[PET-OMAD-S (machine-learned potential)] In12AuPtSr2 [I4/mmm, tetragonal]: lowest optical phonon at the zone centre (negative if imaginary) = 28.80 cm⁻¹
[DFT (r2SCAN)] V5S4 [I4/m, tetragonal], +1% uniaxial strain parallel to [001]: lattice constant a = 8.919 Å, lattice constant c = 3.199 Å, density = 4.998 g/cm³, mean distance to the nearest neighbour = 2.341 Å, shortest distance from V to its first shell of neighbours = 2.323 Å, longest distance from V to its first shell of neighbours = 2.619 Å [measured: unstrained V5S4 (I4/m): a = 8.988, c = 3.224 Å (diffraction)]
[r2SCAN+D3(BJ)] ReMoS4 [P-3m1, trigonal]: density of states within about 0.4 eV of the Fermi level = 0.524 states/eV per atom
[DFT-LDA] PbCdSnS3 [P3m1]: mean electron mass = 0.24 electron masses
[DFT (PBEsol)] NbMnBa2O6 [Fm-3m, cubic], FM: density of states within about 0.4 eV of the Fermi level = 0.226 states/eV per atom, spin polarisation near the Fermi level = 51.87 %, largest spin moment on one atom = 3.519 μB
[SCAN+rVV10] GaAu3 [Immm, orthorhombic] (remark: doubtful: it includes the strain energy of another functional's geometry): energy of formation = -0.10 eV per atom
[MACE-MPA-0 (machine-learned potential)] Ag2SmGe2 [I4/mmm, tetragonal], under biaxial strain of -1% in the (001) plane: volume = 20.2 Å³ per atom
[OFR2] manganic fluoride [Pm-3m, cubic], opposite spins on successive (110) layers: net moment = 0.00 μB per atom
[hybrid DFT (HSE06)] Sr2CaRuO6 [I4/m]: largest spin moment on one atom = 1.190 μB
[GW (G0W0 from HSE06)] IGZO [Imma, orthorhombic]: calculated smallest direct gap = 3.933 eV [measured: ZnInGaO4 (R-3m): band gap = 3.5 eV (single crystal)]
[DFT (r2SCAN)] Cu3Mn [Pm-3m, cubic] (remark: not the ground state): volume = 12.5 Å³ per atom
[hybrid DFT (HSE06)] GaBP2 [R3m, rhombohedral]: calculated smallest direct gap = 1.743 eV
[PBEsol+DMFT] full-Heusler Co2MnGe, under biaxial strain of +1% in the (111) plane: calculated band gap = 0.00 eV [measured: unstrained Co2MnGe (L21 Heusler, Fm-3m): band gap = 0 eV (metallic, no gap)]
[DFT-LDA] α-divanadium pentoxide [Pmmn, orthorhombic], shear strain of +3% between the [001] and [010] directions: mean electron mass = 2.51 electron masses
[PET-OMat-S (machine-learned potential)] Zn3Hg2Mg3S8 [P3m1, trigonal]: volume = 22.9 Å³ per atom
[DFT (r2SCAN)] SnIr7 [Fm-3m, cubic]: volume = 14.9 Å³ per atom
[TM] hcp cobalt metal, -1.6% uniaxial strain parallel to [1-100]: density of states within about 0.2 eV of the Fermi level = 0.840 states/eV per atom, spin polarisation near the Fermi level = -65.97 %, largest spin moment on one atom = 1.629 μB, energy relative to the unstrained cell = 2.466 meV/atom, uniaxial stress, positive in tension = -4.400 GPa [measured: unstrained Co (P63/mmc): ordered moment = 1.71 μB (powder, for Co)]
[DFT (PBEsol)] AlWMo4 [C2/m, monoclinic], under biaxial strain of -2% in the (001) plane: volume = 14.9 Å³ per atom
[LAK] VNb3O10 [Pm, monoclinic]: mean electron mass = 2.34 electron masses
[DFT (r2SCAN)] Ga3Co2Fe [P4/mmm, tetragonal] (remark: doubtful: it relaxed to a cell whose proportions differ from the given one's by over 8%): lowest optical phonon at the zone centre (negative if imaginary) = 108.4 cm⁻¹
[DFT (PBEsol)] aluminum orthoniobate [P21212, orthorhombic], biaxially strained by +1% in the (100) plane, cell otherwise fixed: mean distance to the nearest neighbour = 1.928 Å, shortest distance from Al to its first shell of neighbours = 1.889 Å, longest distance from Al to its first shell of neighbours = 2.006 Å
[LDA (VWN)] alpha-stannous selenide [Pnma, orthorhombic], shear strain of +1.2% between the [100] and [010] directions: calculated smallest direct gap = 0.857 eV [measured: unstrained SnSe (Pnma): smallest direct gap = 1.3 eV]
[hybrid DFT (HSE06)] Al5N2As2Sb [R3m] (remark: doubtful: it includes the strain energy of another functional's geometry): energy of formation = -0.38 eV per atom
[DFT (r2SCAN)] BaOsF6 [R-3]: energy of formation = -2.83 eV per atom